rhombohedral Y2Ir3Ga (R-3m) / PBEsol+U / calculated electronic band gap 0.00 eV
delafossite copper gallium oxide, biaxial ε∥ = +1%, (10-10) plane / HSE06 / calculated electronic band gap 2.31 eV [experimental value: unstrained CuGaO2 (R-3m): band gap 2.55 eV (powder, optical absorption)]
Hf3TaCN3 (Pm-3m), on the lattice of Hf3ZrCN3 / LDA / calculated electronic band gap 0.00 eV
orthorhombic oxygen (Cmcm) / MVS / calculated electronic band gap 1.49 eV
monoclinic Ag3Sb11 (Cm) / r²SCAN+rVV10 / calculated electronic band gap 0.66 eV
Ga3AlN4 (R3m) / HSE06 / calculated electronic band gap 3.48 eV [experimental value: Al0.25Ga0.75N (alloy, amorphous): optical gap 4.1 eV (film, from transmission cutoff near 300 nm, UV-visible transmission)]
YVO4 (I41/amd) / LDA / calculated electronic band gap 2.81 eV [experimental value: optical gap 4.0 eV (approximate absorption edge)]
tetragonal AgTi4 (I4/mmm), strained +3% in shear between [100] and [001] / r²SCAN-L / calculated electronic band gap 0.00 eV
tetragonal RuAl3 (P4/nmm) / PBEsol / calculated electronic band gap 0.00 eV
orthorhombic ordered Ga0.5Al0.5N (Pmmn), biaxial ε∥ = -2%, (100) plane / GW (G₀W₀@HSE06) / calculated electronic band gap 4.15 eV
tetragonal PtRhAl2 (I-4m2), at the lattice parameters of PtNiAl2 / MS-PBEl / calculated electronic band gap 0.00 eV
rhombohedral InAl4N2As3 (R3m), at the lattice parameters of InAl4N2P3 / PBEsol / calculated electronic band gap 0.00 eV
orthorhombic Hf3TiCN3 (Pmmm) / AM05 / calculated electronic band gap 0.00 eV
orthorhombic ordered PbGe0.25Sn0.75 (Amm2), biaxial ε∥ = -1.6%, (010) plane / TASK / calculated electronic band gap 0.00 eV
trigonal CsTiO6Br (P312) / GW (G₀W₀@PBE) / calculated electronic band gap 2.97 eV
tetragonal TaTi3 (I4/mmm) / PBEsol / calculated electronic band gap 0.00 eV [experimental value: TaTi3 (phase not stated): band gap 0 eV (a metal, no gap)]